Simulation summary

In experiments on MgSiAs2 (I-42d), the band gap is 1.83 eV. When chalcopyrite magnesium silicon arsenide is calculated with DFT-PBEsol, the calculated smallest direct gap is 1.062 eV.

We ran DD-PBE0 on C₈H₃₂B₆CrO₂ in P2₁/c (under 6 GPa) (remark: not the ground state; doubtful: the run may have ended in a false, metastable or unconverged electronic or spin state) and found that its maximum atom-resolved spin moment is 1.964 μB.

When SrVF₆ in R3̄m (antiferromagnetic order between adjacent (0001) planes) is calculated with DFT-PBEsol, the atomic volume is 12.6 Å³/atom.

We ran DFT (LDA) on L1₁-ordered PtCu ((101̄0) in-plane biaxial strain of -1.6%) and found that its atomic volume is 12.9 Å³/atom.

We ran rev-vdW-DF2 on C₁₅H₇Cl₂N₄O₂ in P2₁/c (under 2 GPa) and found that its directional harmonic mean hole mass ⟨1/mh*⟩⁻¹ is 0.840 m_0.

When Pu₂InGa in P4/mmm is calculated with DFT-PBEsol, the bulk modulus K is 68 GPa.

When MgAg₂ZrSe₄ in I4̄ ((001) in-plane biaxial strain of +1.2%) is calculated with rMS-RPBEl, the directional harmonic mean hole mass ⟨1/mh*⟩⁻¹ is 1.130 m_0.

We ran TM on CuSnAs in R-3m and found that its density of states within about 0.2 eV of the Fermi energy is 0.297 states/eV per atom.

We ran DFT-HSE06 on Ag₃TlHfS₄ in P4̄3m and found that its calculated smallest direct gap is 3.563 eV, its isotropic shear modulus μ (Hill approximation) is 7.58 GPa, its Hill Young's modulus EH is 21.10 GPa, its elastic stiffness constant C11 is 54.71 GPa, its elastic stiffness constant C12 is 21.65 GPa and its elastic stiffness constant C44 is 4.22 GPa.

When CsClF₆ in R3̄ is calculated with DFT-PBEsol, the atomic volume is 17.2 Å³/atom.

We ran DFT-PBEsol on In₇P₄As₃ in R3m (R3m configuration, 43% heteroatomic pairs) and found that its formation energy per atom is -0.19 eV/atom.

When Ta₂Co₃Ag₂ in R3m is calculated with DFT-r2SCAN, the calculated E_gap is 0.00 eV.

We ran DFT-PBEsol on MoPtPdCu in F4̄3m (at the lattice parameters of CoPtPdCu) and found that its mean nearest-neighbor separation is 2.569 angstrom and its ⟨d⟩ from the Mo site to its 8 NNs is 2.569 angstrom.

We ran MS2 on YBa2Ag3O6 in P4/mmm (at 16 GPa) and found that its density of states within about 0.4 eV of the Fermi energy is 0.104 states/eV per atom.

We ran DFT-r2SCAN on U₂Ni₂In in P4/mbm ((001) in-plane biaxial strain of +0.8%) and found that its density of states within about 0.2 eV of the Fermi energy is 1.760 states/eV per atom, its DOS spin polarization near EF is 55.70 % and its maximum atom-resolved spin moment is 1.766 μB.

We ran optB88-vdW on Mn₄GeTe₅ in R3̄m (remark: not the ground state) and found that its net magnetic moment μ is 1.89 μ_B/atom.

When SrZnYTaO₆ in F4̄3m is calculated with B3LYP, the calculated smallest direct gap is 4.807 eV.

When Zr₄WN₅ in R3̄m is calculated with MACE-MPA-0 (machine-learned potential), the elastic stiffness constant C44 is 134.4 GPa, the Poisson's ratio (Hill) is 0.315, the polycrystalline longitudinal sound velocity is 6.773 km/s, the transverse sound velocity vt of the polycrystalline aggregate is 3.518 km/s and the elastic-constant Debye temperature TD is 513.9 K.

In experiments on Kr (solid, Fm-3m), the band gap is 11.7 eV (20 K, optical absorption). We ran ωB97X on krypton in Fm3̄m and found that its calculated E_gap is 12.92 eV.

We ran DFT-r2SCAN on weberite-type Ag₂Te₂O₇ ((001) in-plane biaxial strain of -0.75%) (remark: doubtful: the average over energy may be far from the value at the Fermi level itself, and can even change the other way) and found that its density of states within about 0.4 eV of the Fermi energy is 0.295 states/eV per atom.

We ran SevenNet-l3i5 (machine-learned potential) on Ti2WCo6Ni3 in R3m and found that its bulk modulus K is 201 GPa.

We ran GFN1-xTB (tight binding) on Si₅Ge₃Sn₂ in Cm and found that its isotropic shear modulus μ (Hill approximation) is 34.98 GPa, its Hill Young's modulus EH is 91.29 GPa, its Poisson's ratio (Hill) is 0.305, its hardness (Vickers, empirical estimate) is 5.282 GPa, its polycrystalline longitudinal sound velocity is 5.522 km/s and its transverse sound velocity vt of the polycrystalline aggregate is 2.925 km/s.

We ran MACE-MPA-0 (machine-learned potential) on Y₂CuO₄ in I4/mmm and found that its elastic stiffness constant C44 is 25.73 GPa, its Poisson's ratio (Hill) is 0.333, its polycrystalline longitudinal sound velocity is 6.299 km/s, its transverse sound velocity vt of the polycrystalline aggregate is 3.154 km/s and its elastic-constant Debye temperature TD is 451.0 K.

When BeCd₃SeTe₃ in Amm2 is calculated with DFT-PBEsol (remark: doubtful), the ε(0) is 11.2.